Experimentally, Th3N4 (R-3m) has a = 3.871, c = 27.385 Å (hR7). thorium(IV) nitride in R-3m was studied in PBE0, where its length of lattice vector a equals 3.857 angstrom and its unit cell dimension c equals 27.410 angstrom.

Within MS2, Pd2Al in Pnma is found to have a length of lattice vector a of 5.387 angstrom, a lattice constant b of 4.051 angstrom and a unit cell dimension c of 7.789 angstrom.

Experiment gives AgTe (Pnma) a = 20.1, b = 8.882, c = 4.614 Å (diffraction, on the paper's own axes). AgTe in Pnma was studied in rVV10 (remark: it relaxed far from the starting structure), where its length of lattice vector a equals 20.332 angstrom, its lattice constant b equals 9.079 angstrom and its unit cell dimension c equals 4.809 angstrom.

Measurements on GdRh (Pm-3m) find a = 3.442 Å (CsCl type). GdRh in Pm-3m was studied in PBE0, where its length of lattice vector a equals 3.461 angstrom.

Experiment gives WCl4 (C2/m) a = 11.782, b = 6.475, c = 8.062 Å (single crystal, single-crystal X-ray diffraction, on the paper's own axes). WCl4 in C2/m was studied in BEEF-vdW, where its length of lattice vector a equals 12.527 angstrom, its lattice constant b equals 6.548 angstrom, its unit cell dimension c equals 8.380 angstrom and its β equals 130.39 °.

In the lab, MnCl2 (R-3m) shows a = 3.686 Å (CdCl2 type). Within r2SCAN0, scacchite (MnCl2) in R-3m is found to have a length of lattice vector a of 3.710 angstrom and a unit cell dimension c of 18.232 angstrom.

When Sr2(VO)3(SeO3)5 (Pnma) is measured, a = 16.921, b = 10.644, c = 9.059 Å (293 K, diffraction, on the paper's own axes). Within DFT-LDA, Sr2(VO)3(SeO3)5 in Pnma is found to have a length of lattice vector a of 16.032 angstrom, a lattice constant b of 10.468 angstrom and a unit cell dimension c of 8.895 angstrom.

In the lab, Rh (Fm-3m) shows a = 3.804 Å (fcc, 298 K). rhodium was studied in PBE0, where its length of lattice vector a equals 3.780 angstrom.

LaSbS2Br2 in P21/c was studied in r2SCAN+D3, where its length of lattice vector a equals 8.791 angstrom, its lattice constant b equals 9.237 angstrom, its unit cell dimension c equals 17.263 angstrom and its β equals 104.41 °.

Within r²SCAN, LuNiSi3 in Cmmm is found to have a length of lattice vector a of 3.886 angstrom, a lattice constant b of 20.737 angstrom and a unit cell dimension c of 3.885 angstrom.

In experiments on SiS2 (Ibam), a = 5.564 Å (structure determination, on the paper's own axes). Within r2SCAN+rVV10, orthorhombic SiS2 in Ibam is found to have a length of lattice vector a of 5.537 angstrom, a lattice constant b of 9.543 angstrom and a unit cell dimension c of 5.524 angstrom.

In experiments on LuIr2 (Fd-3m), a = 7.46 Å (diffraction). Within optB88-vdW, cubic Laves phase LuIr2 is found to have a length of lattice vector a of 7.511 angstrom.